Simulation summary

crystal  symmetry  system  method  remark  result  experiment
LaNi  Cmcm  -  HSE  -  density of electronic states g(E) within roughly 0.2 eV on either side of the Fermi level 0.668 states/eV per atom; Fermi-surface average of v_F 4.588 10⁵ m/s  -
Rb3O4F  I4/mmm, No. 139  -  r²SCAN  -  density of electronic states g(E) within roughly 0.2 eV on either side of the Fermi level 1.441 states/eV per atom  -
Hf2MoN  Immm, No. 71  -  r²SCAN  -  density of electronic states g(E) within roughly 0.2 eV on either side of the Fermi level 0.621 states/eV per atom; Fermi-surface average of v_F 3.050 10⁵ m/s  -
V2TaNbC4  Pmm2  -  HSE  -  density of electronic states g(E) within roughly 0.2 eV on either side of the Fermi level 0.339 states/eV per atom  -
TaRh2Zn  Fm-3m, No. 225  -  HSEsol+SOC  -  density of electronic states g(E) within roughly 0.2 eV on either side of the Fermi level 0.545 states/eV per atom; Fermi-surface average of v_F 3.705 10⁵ m/s  -
Mn2FeAl  P4/mmm, No. 123  in the Mn2FeGa lattice  LDA (VWN)  -  density of electronic states g(E) within roughly 0.2 eV on either side of the Fermi level 0.881 states/eV per atom; Fermi-surface average of v_F 2.508 10⁵ m/s; degree of spin polarisation around E_F 17.83 %; largest on-site spin moment 1.735 μB  -
Mg4IrAuIn2  P-6m2, No. 187  -  SG4  -  density of electronic states g(E) within roughly 0.2 eV on either side of the Fermi level 0.360 states/eV per atom  -
YCuZn  Cmcm, No. 63  in the YPdZn lattice  GGA-PBEsol  -  density of electronic states g(E) within roughly 0.2 eV on either side of the Fermi level 0.667 states/eV per atom; free-carrier plasma energy averaged over all directions 4.381 eV; bulk resistivity × MFP, directional mean 12.94 10⁻¹⁶ Ω m²  -
Al2Ir  C2/m, No. 12  in the Al2Cu lattice  r²SCAN  -  density of electronic states g(E) within roughly 0.2 eV on either side of the Fermi level 0.346 states/eV per atom; free-carrier plasma energy averaged over all directions 4.902 eV; bulk resistivity × MFP, directional mean 13.52 10⁻¹⁶ Ω m²  -
AgRhCuSi  F-43m, No. 216  in the IrRhCuSi lattice  r2SCAN-L  -  density of electronic states g(E) within roughly 0.2 eV on either side of the Fermi level 0.439 states/eV per atom; Fermi-surface average of v_F 7.440 10⁵ m/s  -
Hf2SSe2Te  P3m1, No. 156  in the Ge2SSe2Te lattice  rVV10  -  density of electronic states g(E) within roughly 0.2 eV on either side of the Fermi level 0.265 states/eV per atom  -
In7Pb2  P-31m, No. 162  -  GGA-PBEsol  doubtful  density of electronic states g(E) within roughly 0.2 eV on either side of the Fermi level 0.463 states/eV per atom  -
MoNb2Ru3  P4/mmm  -  HSE  -  density of electronic states g(E) within roughly 0.2 eV on either side of the Fermi level 0.973 states/eV per atom  -
TiMo5  Cmmm, No. 65  in the VMo5 lattice  LDA (VWN)  -  density of electronic states g(E) within roughly 0.2 eV on either side of the Fermi level 0.473 states/eV per atom  -
ScAuF6  R-3, No. 148  -  HSE  -  density of electronic states g(E) within roughly 0.2 eV on either side of the Fermi level 0.895 states/eV per atom  -
Lu2Ni2Te  P-6m2  -  LDA+U+SOC  -  density of electronic states g(E) within roughly 0.2 eV on either side of the Fermi level 1.121 states/eV per atom  -
rocksalt zirconium nitride  -  -  AM05  -  density of electronic states g(E) within roughly 0.2 eV on either side of the Fermi level 0.324 states/eV per atom; Fermi-surface average of v_F 10.41 10⁵ m/s  -
L12 FePd3  Pm-3m, No. 221  (110) in-plane biaxial strain of +3%  OFR2  -  density of electronic states g(E) within roughly 0.2 eV on either side of the Fermi level 0.827 states/eV per atom; Fermi-surface average of v_F 3.200 10⁵ m/s; degree of spin polarisation around E_F -46.17 %; largest on-site spin moment 3.340 μB; E_strain 24.71 meV atom⁻¹; ⟨σ_∥⟩ (tension positive) 9.181 GPa  unstrained FePd3 (ordered, Pm-3m): ordered moment 3.1 μB (for Fe)
PdZrF6  R-3  -  GGA-PBEsol  -  density of electronic states g(E) within roughly 0.2 eV on either side of the Fermi level 0.876 states/eV per atom  -
Fe3Ge  Fm-3m  -  r2SCAN+rVV10  -  density of electronic states g(E) within roughly 0.2 eV on either side of the Fermi level 0.788 states/eV per atom; Fermi-surface average of v_F 3.570 10⁵ m/s; degree of spin polarisation around E_F -51.56 %; largest on-site spin moment 2.659 μB  Fe3Ge (Pm-3m): ordered moment 2.2 μB (for Fe, by magnetisation measurements)
LiIrBi2O6  R3, No. 146  (11-20) in-plane biaxial strain of -1.2%  GGA-PBEsol  -  density of electronic states g(E) within roughly 0.2 eV on either side of the Fermi level 0.469 states/eV per atom; E_strain 1.341 meV atom⁻¹; ⟨σ_∥⟩ (tension positive) -1.379 GPa  -
LaYBi2  R-3m  -0.5% biaxial strain in the (10-10) plane  rev-vdW-DF2  -  density of electronic states g(E) within roughly 0.2 eV on either side of the Fermi level 0.152 states/eV per atom; Fermi-surface average of v_F 5.533 10⁵ m/s  -
Ni4Au  R-3m, No. 166  pressure: 4 GPa  HSE  doubtful: the cell isn't fully relaxed  density of electronic states g(E) within roughly 0.2 eV on either side of the Fermi level 0.456 states/eV per atom; degree of spin polarisation around E_F -51.74 %; largest on-site spin moment 1.048 μB  -
Pt2CuLi  Pmmm  -  TM  -  density of electronic states g(E) within roughly 0.2 eV on either side of the Fermi level 0.740 states/eV per atom; Fermi-surface average of v_F 3.982 10⁵ m/s  -
FeB (iron monoboride)  Cmcm, No. 63  (001) in-plane biaxial strain of +1.2%  mBEEF  -  density of electronic states g(E) within roughly 0.2 eV on either side of the Fermi level 0.503 states/eV per atom; Fermi-surface average of v_F 3.652 10⁵ m/s; degree of spin polarisation around E_F -51.34 %; largest on-site spin moment 1.981 μB; E_strain 3.642 meV atom⁻¹; ⟨σ_∥⟩ (tension positive) 5.967 GPa  unstrained FeB (Pnma): ordered moment 1.1 μB (for Fe, 4 K, magnetisation)
Ti2PtAuIn2  P-6m2, No. 187  -  r²SCAN  -  density of electronic states g(E) within roughly 0.2 eV on either side of the Fermi level 0.748 states/eV per atom; free-carrier plasma energy averaged over all directions 4.569 eV; basal-plane Drude plasma energy ħω_p 2.983 eV; bare c-axis plasma frequency ω_p,c 6.696 eV; bulk resistivity × MFP, directional mean 10.71 10⁻¹⁶ Ω m²; ρλ perpendicular to the c-axis 24.78 10⁻¹⁶ Ω m²  -
CsRhF6  R-3, No. 148  -  DFT-LDA  -  density of electronic states g(E) within roughly 0.2 eV on either side of the Fermi level 0.904 states/eV per atom; degree of spin polarisation around E_F -99.96 %; largest on-site spin moment 1.182 μB  -
GaSc2BP4  Pm, No. 6  -  HSE  -  density of electronic states g(E) within roughly 0.2 eV on either side of the Fermi level 0.095 states/eV per atom  -
L21 TaCo2Al  -  -0.75% uniaxial deformation along [110]  r²SCAN  -  density of electronic states g(E) within roughly 0.2 eV on either side of the Fermi level 0.206 states/eV per atom; Fermi-surface average of v_F 4.945 10⁵ m/s; degree of spin polarisation around E_F 100 %; largest on-site spin moment 1.165 μB; E_strain 0.716 meV atom⁻¹; axial stress under uniaxial loading (tensile positive) -2.377 GPa  unstrained TaCo2Al (Fm-3m): ordered moment 0.75 μB (for Co)
ScInBiO2  I4mm, No. 107  (001) in-plane biaxial strain of +1.2%  DFT-LDA  -  density of electronic states g(E) within roughly 0.2 eV on either side of the Fermi level 0.240 states/eV per atom  -
LaRu2RhB2  Cmmm, No. 65  in the YRu2RhB2 lattice  BLYP  -  density of electronic states g(E) within roughly 0.2 eV on either side of the Fermi level 0.504 states/eV per atom  -
Ag5Si  P-62m  -  HSE  -  density of electronic states g(E) within roughly 0.2 eV on either side of the Fermi level 0.279 states/eV per atom  -